Simulation summary

GLLB-SC run on InBAsP [Pmn21], (100) face, 3.7 Å film finished: calculated band-gap energy = 2.38 eV
DFT-HSE06 run on Y2In2Ga3AlN8 [Pm] finished: calculated band-gap energy = 1.94 eV
HSE06@PBE run on PbFCl-type BaFCl finished: calculated band-gap energy = 6.86 eV
GLLB-SC run on AlBN2 [Pmc21], (010) face, 20.1 Å film finished: calculated band-gap energy = 4.54 eV
HSE06@PBE run on BiSeI [Pnma], (010) surface, 6.3 Å film finished: calculated band-gap energy = 2.19 eV; vs experiment: bulk BiSeI (Pnma): optical gap = 1.28 eV (optical absorption)
HSE06@PBE run on BiSbS3 [Cm], two-dimensional structure, 3 layers finished: calculated band-gap energy = 1.25 eV
DFT (LDA) run on beta-RuP4, (001) face, 4.7 Å film finished: calculated band-gap energy = 0.00 eV; vs experiment: bulk RuP4 (h, triclinic, P-1): band gap = 0.64 eV (powder, 400 to 550 K, thermal gap, twice the resistivity activation energy, resistivity vs temperature)
B3LYP run on ilmenite-type LiAsO3 finished: calculated band-gap energy = 5.38 eV
BLYP run on MnFe [P4/mmm], (110) face, 8.6 Å film (remark: doubtful) finished: calculated band-gap energy = 0.00 eV
DFT-PBEsol run on ordered Ta0.5Nb0.5N [Cmc21] finished: calculated band-gap energy = 0.00 eV
DFT-PBEsol run on PbCdS2O6 [Pm] finished: calculated band-gap energy = 2.52 eV
BLYP run on AgCrTiS4 [Imma] finished: calculated band-gap energy = 0.00 eV
HSE06@PBE run on fergusonite YNbO4, (010) face, 10.9 Å film finished: calculated band-gap energy = 5.53 eV; vs experiment: bulk YNbO4 (C2/c): band gap = 4.1 eV (powder, absorption edge and luminescence excitation)
r2SCANh run on TaNbBr5Cl3 [P1] finished: calculated band-gap energy = 1.77 eV
DFT (LDA) run on TiTaSi2 [Immm], (100) face, 3.6 Å film finished: calculated band-gap energy = 0.00 eV
HSE06@PBE run on InGaSeTe [R3m], two-dimensional structure, 2 layers finished: calculated band-gap energy = 0.87 eV